Simulation summary

1. Cs$_{4}$B$_{6}$Bi$_{5}$Sb$_{6}$ (R3, no. 146): HSE06 hybrid DFT calculated least direct gap 0.87 eV, density 5.16 g/cm³, energy above competing phases 62 meV/atom
2. ZnInAlAs$_{2}$Se (Cm, no. 8): HSE06 hybrid DFT formation energy -0.58 eV/atom
3. BaBi (P-62m, no. 189): r2SCAN+rVV10 shear modulus 15 GPa, Young's modulus 38 GPa
4. WB$_{2}$S$_{4}$ (P3m1, no. 156): HSE06 hybrid DFT calculated band gap 2.13 eV
5. Ta2GeSi3 (P4mm), (101) surface: r2SCAN meta-GGA surface energy 2.06 J/m2
6. Te (Pm-3m, no. 221), no spin: r2SCAN+rVV10 formation energy 0.07 eV/atom; vs expt.: Te (amorphous): formation enthalpy = 2.7 kcal/mol (298 K, relative to crystalline Te)
7. Cu$_{2}$ZnPtO$_{4}$ (Cmmm, no. 65): r2SCAN+U volume 11.6 Å³/atom
8. Ba$_{2}$La$_{2}$Nd$_{2}$Mg$_{3}$HfTa$_{2}$O$_{18}$ (P2$_{1}$/c, no. 14): r2SCAN meta-GGA bulk modulus 142 GPa
9. Cs$_{4}$CdZnSn$_{2}$ (P4$_{2}$/m, no. 84): HSE06 hybrid DFT calculated least direct gap 1.12 eV
10. HfNS (P-3m1, no. 164): r2SCAN+rVV10 net magnetic moment 0.00 μB/atom
11. Ca3YO4 (R-3m): r2SCAN meta-GGA least plasma energy over polarisations 0.74 eV, ratio of the second-greatest to the greatest of the three principal plasma energies 1, share of sunlight that a flat surface absorbs 55 %, transmittance of daylight through a film 10 nm thick 84 %, plasmonic quality −ε1/ε2 at 633 nm 1.86, reflectance at 633 nm 69 %
12. Mg$_{4}$RhPd (P4/nbm, no. 125): r2SCAN meta-GGA calculated band gap 0.00 eV
13. LiYF4 (P4/nbm), temperature: 300: Boltzmann equation in PET-MAD, on a structure that the potential relaxed and DFT didn't share of the lattice thermal conductivity that is tunnelling between modes at 300 K by the Boltzmann equation in a learned potential 7.00 %, share of the heat-carrying phonons' scattering that is by four-phonon collisions at 300 K by the Boltzmann equation in a learned potential 6.0 %, free path beyond which half of the heat is carried at 300 K by the Boltzmann equation in a learned potential 17.7 nm, lattice thermal conductivity along a at 300 K by the Boltzmann equation in a learned potential 8.86 W/(m K), lattice thermal conductivity along b at 300 K by the Boltzmann equation in a learned potential 8.86 W/(m K), lattice thermal conductivity along c at 300 K by the Boltzmann equation in a learned potential 4.48 W/(m K); vs expt.: LiYF4 (I41/a): thermal conductivity = 7.2 W/(m K) (along c, 300 K); LiYF4 (I41/a): thermal conductivity = 7.2 W/(m K) (single crystal, in the basal plane)
14. MgAl$_{3}$SiP$_{5}$ (P2$_{1}$, no. 4): r2SCAN meta-GGA electronic permittivity by r2SCAN 7.52
15. MgNi$_{3}$O$_{6}$ (C2/m, no. 12): r2SCAN meta-GGA (remark: the magnetic order is undecided) net magnetic moment 0.20 μB/atom
16. half-Heusler LuNiSb (F-43m): phonons at Γ and the response to a field (r2SCAN) static permittivity, as AMSET was given it 19.7, polar phonon's effective energy 25 meV